DFT results

MoSe2, 2D slab | DFT-LDA (remark: doubtful) | electronic density of states near the Fermi level (within about 0.2 eV) 0.479 states/eV per atom
orthorhombic MnGeS2 [No. 47] | DFT (PBEsol) | net magnetic moment μ 0.00 μB/atom
tetragonal ordered Ge0.5Si0.5O2 [No. 109] | DFT-LDA | ΔE_f -2.61 eV per atom
cubic ordered In0.75Ga0.25As [No. 215], uniaxial strain ∥ [111]: +0.8% | DFT (PBE) | volume per atom 28.2 Å³ per atom
PbPd3S4 [Pmmm] | DFT (PBEsol) | volume per atom 21.2 Å³ per atom
ZrPtSiP [P4/nmm] | optB88-vdW (remark: doubtful: it includes the strain energy of another functional's geometry) | ΔE_f -0.64 eV per atom
Hf2ZrS2Se4, 2D slab, in-plane strain: +1%, biaxial | MACE-MPA-0+D3(BJ) (machine-learned potential) | strain energy per atom 1.959 meV/atom | average in-plane stress (tensile positive) 0.769 N/m
tetragonal ordered Mg0.6Zn0.4O [No. 139] | HSEsol | computed lowest direct band-gap energy E_dir 4.828 eV
fluorite TiO2 | DFT (PBE) (remark: doubtful: it includes the strain energy of another functional's geometry) | total energy with respect to the C2/m structure 303.7 meV/atom
orthorhombic ordered In0.4Ga0.4Al0.2Sb [No. 44] | PBE+D3(BJ) (remark: doubtful: the gap is so narrow that the bands may be crossed or inverted) | computed lowest direct band-gap energy E_dir 0.053 eV
rhombohedral BiSbSe2Te [No. 160] | PBE+D3(BJ) | hole effective mass (harmonic mean over directions) 0.126 m0 | G_Hill 24.62 GPa | Hill-averaged Young's modulus 61.21 GPa | elastic tensor component C11 83.60 GPa | elastic tensor component C12 24.10 GPa
rock-salt MgS [Fm-3m], +0.75% biaxial strain in the (111) plane | DFT (PBEsol) | m_e* 0.34 m0
monoclinic TaWTiN3 [No. 8] | DFT (PBE) | cell parameter a 7.562 Å | lattice parameter b 2.900 Å | length of lattice vector c 5.755 Å | theoretical density 12.23 g/cm3 | mean NN distance 2.166 Å | conventional-cell β 102.1 °
cubic Ag2O [Pn-3m] | DFT (PBE) | volume per atom 18.8 Å³ per atom [measured: volume 17.50 Å³/atom (diffraction)]
Pb2SSe [P4/nmm], +1.5% biaxial strain in the (001) plane | DFT (PBEsol) | computed lowest direct band-gap energy E_dir 0.251 eV [measured: unstrained PbS0.5Se0.5 (alloy, Fm-3m): band gap 0.33 eV (300 K)]
BaTi2SnO6 [P4/mmm] | MACE-MPA-0+D3(BJ) (machine-learned potential) | volume per atom 12.5 Å³ per atom